Simulation summary

Crystal  Symmetry  System  measured  Method  Result
tetragonal Co2Mg4GeO8  I4/mmm, No. 139  -  -  r2SCAN+U  energy of formation -2.37 eV per atom
orthorhombic FeRb2O3  Cmcm, No. 63  -  -  r2SCAN+U  density 3.82 g/cm³; energy above competing phases 51 meV/atom
trigonal tellurium  -  -  volume = 33.77 Å³/atom (diffraction)  GGA-PBE  volume 35.1 Å³ per atom
U2Pt  Pnma  -  -  r²SCAN  largest atomic moment 1.42 μB; magnetisation 0.00 T; size of the spin polarisation at Fermi level 0.0 %; lead of parallel spins over the best other order -43 meV per magnetic atom
Na3As-type rubidium antimonide  -  -  Rb3Sb (cubic): band gap = 1.0 eV (p-type photocathode)  HSE  calculated band gap 0.65 eV
cubic ScTl2RbF6  Fm-3m, No. 225  -  -  HSE  calculated band gap 6.03 eV
Co2HTeO6  P21  -  -  r²SCAN  volume 9.8 Å³ per atom
orthorhombic Na2B3O  Cmcm, No. 63  -  -  r2SCAN+rVV10  volume 11.4 Å³ per atom
triclinic Pb2NaRbSe3  P-1, No. 2  -  -  r2SCAN+rVV10  net moment 0.00 μB per atom
orthorhombic CoCuSe2Br4  Fdd2, No. 43  -  -  r2SCAN+rVV10  energy above competing phases 72 meV/atom
monoclinic Ca(BF4)2 (calcium tetrafluoroborate)  P21, No. 4  -  -  HSE  calculated band gap 10.78 eV
ScW2O6  P42/mnm  -  -  r²SCAN  shear modulus 102 GPa; Young's modulus 271 GPa
LiMn2O4  R-3m  -  LiMn2O4 (spinel, Fd-3m): density = 4.2 g/cm³ (theoretical density)  r2SCAN+U  density 4.19 g/cm³; energy above competing phases 37 meV/atom; states at Fermi level 0.07 per eV per atom
monoclinic VOs2TlO8  C2, No. 5  -  -  r²SCAN  energy of formation -1.49 eV per atom
Ir2WGa  Pmmn  no spin  -  r²SCAN  calculated band gap 0.00 eV
EuCrO3  Pm-3m  -  -  GGA-PBE  bulk modulus 184 GPa